At the HSE06 level, trigonal YPd₂AgGa₂ [P-3m1] shows a N(E) within ~0.2 eV of E_F of 0.355 states/eV per atom.
According to HSE06+D3, Li2H6PtO6 [P-3] (-2.25% biaxial strain in the (0001) plane) has an a-axis length of 5.191 Å, a length of lattice vector c of 4.520 Å, a mass density of 4.895 g cm⁻³, a mean nearest-neighbour distance of 1.177 Å, a shortest H–neighbor distance in the first coordination shell of 0.972 Å and a maximum first-shell H–neighbour separation r_max of 0.972 Å. As measured, unstrained Li2H6PtO6 (P-3) has a = 5.341 Å.
According to LDA, cubic PdIn₂ [Fm-3m] (remark: without LO-TO splitting) has a highest optical phonon frequency at Γ of 162 cm-1.
According to PBEsol, orthorhombic Cd₄MnSe₂Te₃ [Imm2] (remark: not the ground state; without LO-TO splitting) has a highest optical phonon frequency at Γ of 196 cm-1.
According to PET-OMat-S+D3(BJ) (machine-learned potential), Sr6GeO8 [Fm-3m] has a longitudinal wave speed c_L in a polycrystal of 5.908 km s⁻¹, a polycrystalline shear wave velocity of 3.430 km s⁻¹ and a θ_D from the mean sound velocity of 441.9 K.
At the HSE06 level, tetragonal La₅TiAl₂C₂ [I4/mmm] shows an E_f of -0.26 eV per atom.
At the HSE06 level, Ba2HfS2Se2 [I4/mmm] (-1.2% biaxial strain in the (001) plane) shows an atomic volume of 28.3 Å³ per atom.
According to rVV10, Lu2PbI2 [R-3m] (-2.25% biaxial strain in the (0001) plane) has an atomic volume of 33.6 Å³ per atom.
At the rVV10 level, trigonal ZrTi₂S₅Se [P3m1] shows an atomic volume of 21.3 Å³ per atom.
At the PBEsol level, Ti4NiAg [Cmmm] shows a lowest optical-branch frequency at the BZ center (negative for an imaginary mode) of -75.52 cm-1.
According to r2SCAN, trigonal Cd₄Pb₂Se₅Te [P3m1] (under 0.5 GPa pressure) (remark: without LO-TO splitting) has a highest optical phonon frequency at Γ of 191 cm-1.
According to HSE06, cubic MgZrIrRh [F-43m] has a N(E) within ~0.2 eV of E_F of 0.099 states/eV per atom, an arithmetic mean of the Voigt and Reuss shear moduli of 84.56 GPa, a Young's modulus (Voigt–Reuss–Hill average) of 219.7 GPa, a C11 of 272.5 GPa, a C12 of 136.9 GPa and a C44 of 98.03 GPa.
At the HISS level, orthorhombic ordered In₀.₂₅Ga₀.₇₅As [Pmm2] (under biaxial strain of +1% in the (010) plane) shows a lowest optical-branch frequency at the BZ center (negative for an imaginary mode) of 66.23 cm-1.
At the LDA level, hexagonal Ba₂SrCl₆ [P-62m] (shear strain of +3% between the [1-100] and [0001] directions) shows a calculated direct gap E_g,dir of 4.166 eV.
According to PBEsol, triclinic Ba₄Si₃GeO₁₂ [P1] has an atomic volume of 16.0 Å³ per atom.
According to LDA, Sr4PtAu [P4/mmm] has a calculated band gap E_g of 0.00 eV.
According to PBEsol, Li4BaAs2 [R-3m] has an a-axis length of 4.439 Å, a length of lattice vector c of 24.72 Å, a mass density of 3.719 g cm⁻³ and a mean nearest-neighbour distance of 2.703 Å.
At the r2SCAN+D3(BJ) level, monoclinic Pt₄TeS₃Se₄ [Cm] shows an average distance from S to its 3 nearest neighbors of 2.418 Å and an average distance from Te to its 3 nearest neighbors of 2.623 Å.
At the PET-OMAD-S (machine-learned potential) level, Rb6ICl5 [P-62m] shows an E_f of -1.87 eV per atom.
According to HSE06+BSE, monoclinic Sr₂HgO₂Cl₂ [C2/m] (under biaxial strain of -0.5% in the (001) plane) has an E_B of the lowest-lying direct exciton of 1.428 eV, a photon energy of the first optically allowed exciton resonance of 4.627 eV and a refractive index at λ = 589 nm from the Bethe–Salpeter equation of 1.978.
According to PET-MAD-S 1.6 (machine-learned potential), rhombohedral Ga₃B₂NP₄ [R3m] has a K_0 of 121 GPa.
At the r2SCAN level, tetragonal Mg₂HgZnS₄ [P-4m2] (remark: doubtful: two programs disagree under PBEsol) shows an average κ_L at 300 K of 3.171 W m⁻¹ K⁻¹, a phonon thermal conductivity perpendicular to the c-axis at 300 K of 4.251 W m⁻¹ K⁻¹, a κ_L,c(300 K) of 1.012 W m⁻¹ K⁻¹ and an isotropic average of the lattice thermal conductivity tensor at 300 K in the absence of isotopic disorder of 3.277 W m⁻¹ K⁻¹.
At the HSE06 level, tetragonal SrLa₂O₂F₄ [I4/mmm] (remark: without LO-TO splitting) shows a highest optical phonon frequency at Γ of 572 cm-1.
According to EV93, monoclinic CsRbH₂Se₂ [Pm] has an electron band mass of 0.43 m₀.
According to r2SCAN, rhombohedral CsK₂BiF₆ [R3] has a total (electronic + ionic) dielectric constant of 6.5.
At the r2SCAN level, tetragonal CoCuAl [I4mm] shows an a-axis length of 2.838 Å, a length of lattice vector c of 8.612 Å, a mass density of 7.155 g cm⁻³, a mean nearest-neighbour distance of 2.432 Å, a shortest Cu–neighbor distance in the first coordination shell of 2.484 Å and a maximum first-shell Cu–neighbour separation r_max of 2.842 Å.
According to PBEsol, SrPdH2 [R-3m] (remark: doubtful) has a one-third of the trace of the high-frequency dielectric tensor of 10.51 and an isotropically averaged refractive index n(λ → ∞) of 3.242.
At the HSE06 level, CuAu-ordered Ga₀.₅Al₀.₅N [P-4m2] (shear strain of +1.12% between the [100] and [001] directions) shows a calculated direct gap E_g,dir of 4.208 eV, a strain-induced change in total energy of 0.760 meV/atom and a shear component of the stress tensor of 1.984 GPa.
At the SOGGA11 level, monoclinic ZnPt₂Si₂ [C2/m] shows an atomic volume of 16.3 Å³ per atom.
At the MACE-MPA-0 (machine-learned potential) level, rhombohedral Nb₃Mo₃AgAl [R3] shows an atomic volume of 16.6 Å³ per atom.
At the r2SCAN level, Ru2CuAl [Pmmm] (on the lattice of Pt2CuAl) shows a mean nearest-neighbour distance of 2.631 Å and a ⟨d⟩ from the Ru site to its 12 NNs of 2.702 Å.
According to LDA, tetragonal PtAg₈ [I4/mmm] has an atomic volume of 15.9 Å³ per atom.